Calculated properties

1. Sn4SSe2Te (space group P2/m): DFT (PBEsol) incompressibility 54 GPa
2. MgSiO3 (space group R32), at 2 GPa: DFT (PBEsol) cell volume per atom 8.6 Å³/atom [observed: MgSiO3 (Pbca) at ambient pressure: volume = 10.43 Å³/atom (diffraction)]
3. Hf3TaN4 (space group Pmm2), +1.5% strain applied along the [100] axis: DFT (r2SCAN) cell volume per atom 11.4 Å³/atom
4. Rb2GeF4Br2 (space group I4/mmm): HSE12s computed band-gap energy 5.65 eV
5. NaAg3TiS4 (space group P-43m): DFT (PBEsol) C44 9.39 GPa, ν (Hill average) 0.353, longitudinal wave speed cL in a polycrystal 3.755 km s⁻¹, S-wave velocity of the polycrystalline material 1.788 km s⁻¹, ΘD (elastic) 210.0 K
6. Cd2MgZn3Se6 (space group P1): r²SCAN+D3(BJ) hole effective mass mh* harmonically averaged over directions 0.314 m₀
7. GaIn2As2Sb (space group P3m1): DFT (r2SCAN) average DOS within approximately ±0.2 eV of the Fermi level 0.056 states/eV per atom
8. La7GaO12 (space group P1): DFT (PBEsol) εs 26.4
9. AuIn2Sn2Sb (space group R-3m): DFT (r2SCAN) cell volume per atom 25.7 Å³/atom
10. Ni2AuCu3 (space group P4/mmm): hybrid DFT (HSE06) cell volume per atom 12.3 Å³/atom
11. GaB3Sb2As2 (space group Cm), +2% strain applied along the [010] axis: LC-ωPBE computed Eg^dir 5.574 eV
12. La3YO6 (space group Cm): MACE-MPA-0+D3(BJ) (machine-learned potential) cell volume per atom 15.5 Å³/atom
13. ordered In0.2Al0.8N (space group Imm2): M05-2X computed band-gap energy 6.61 eV [observed: In0.2Al0.8N (alloy, P63mc): band gap = 4.44 eV (film, in the basal plane, 300 K, spectroscopic ellipsometry)]
14. CsAlS2 (space group C2/c): sX-LDA computed band-gap energy 3.84 eV
15. Ni5Pd3Ag2 (space group C2): r²SCAN+rVV10 average DOS within approximately ±0.4 eV of the Fermi level 0.812 states/eV per atom, spin polarization near the Fermi level -64.41 %, highest spin moment of any atom 0.914 Bohr magnetons
16. CrFe4Pd (space group F-43m): PBEsol+DMFT largest paramagnetic-state d-shell local moment at long times 4.078 Bohr magnetons, instantaneous d-shell moment (maximum over sites) 4.216 Bohr magnetons
17. CuInSSe (space group I212121), -2.25% strain applied along the [001] axis: DFT (PBEsol) computed band-gap energy 0.00 eV [observed: unstrained CuInSSe (alloy, I-42d): band gap = 1.2 eV]
18. Sc2GaAl2N5 (space group R3m): DFT (PBEsol) computed Eg^dir 1.552 eV
19. FrYSe2 (space group R-3m), +1.6% uniaxial strain along [11-20], other dimensions held: hybrid DFT (HSE06) frequency of the lowest Γ-point optical mode (negative values denote imaginary frequencies) 44.66 cm-1
20. Ru2CoAl3 (space group P-3m1): DFT (LDA) average DOS within approximately ±0.2 eV of the Fermi level 0.714 states/eV per atom
21. In3GaSbAs3 (space group R3m): PET-OMat-S (machine-learned potential) cell volume per atom 29.7 Å³/atom
22. CaLa2Ir (space group R3m), 6 GPa: AM05 average DOS within approximately ±0.2 eV of the Fermi level 1.139 states/eV per atom, Fermi-surface average of vF 2.598 10⁵ m/s
23. K3InP2 (space group Ibam): MACE-MPA-0 (machine-learned potential) formation energy from the elements -0.39 eV/atom
24. α-cristobalite-like CO2 (space group P41212): DFT (LDA) cell volume per atom 7.3 Å³/atom [observed: CO2 (Pa-3): volume = 14.82 Å³/atom (150 K, diffraction)]
25. AgCuGa2Te3S (space group Cm), +3% biaxial strain parallel to (001): BEEF-vdW frequency of the lowest Γ-point optical mode (negative values denote imaginary frequencies) 40.32 cm-1
26. PdGa2 (space group I4/mcm): PET-MAD-S 1.6 (machine-learned potential) cell volume per atom 16.1 Å³/atom
27. TiWNiAl (space group F-43m): optB88-vdW C44 51.92 GPa, ν (Hill average) 0.386, longitudinal wave speed cL in a polycrystal 4.947 km s⁻¹, S-wave velocity of the polycrystalline material 2.130 km s⁻¹, ΘD (elastic) 294.8 K
28. CsRhSe2 (space group R-3m): DFT (r2SCAN) (remark: without LO-TO splitting) ω_max(Γ) 228 cm-1
29. Co2Pt (space group P-3m1): r²SCAN+rVV10 magnetic moment per atom 1.34 μ_B/atom
30. hexagonal perovskite BaNiO3, -2% strain applied along the [0001] axis: SevenNet-0 (machine-learned potential) frequency of the lowest Γ-point optical mode (negative values denote imaginary frequencies) 46.63 cm-1
31. α-Pt2Si, +1.2% biaxial strain parallel to (100): MS1 average DOS within approximately ±0.2 eV of the Fermi level 0.242 states/eV per atom, Fermi-surface average of vF 10.69 10⁵ m/s, total energy per atom referenced to zero strain 3.813 meV/atom, average in-plane stress (tensile positive) 3.142 GPa
32. NaLiTeO4 (space group I-4), +2.4% strain applied along the [110] axis: PBEsol+D3(BJ) cell volume per atom 15.4 Å³/atom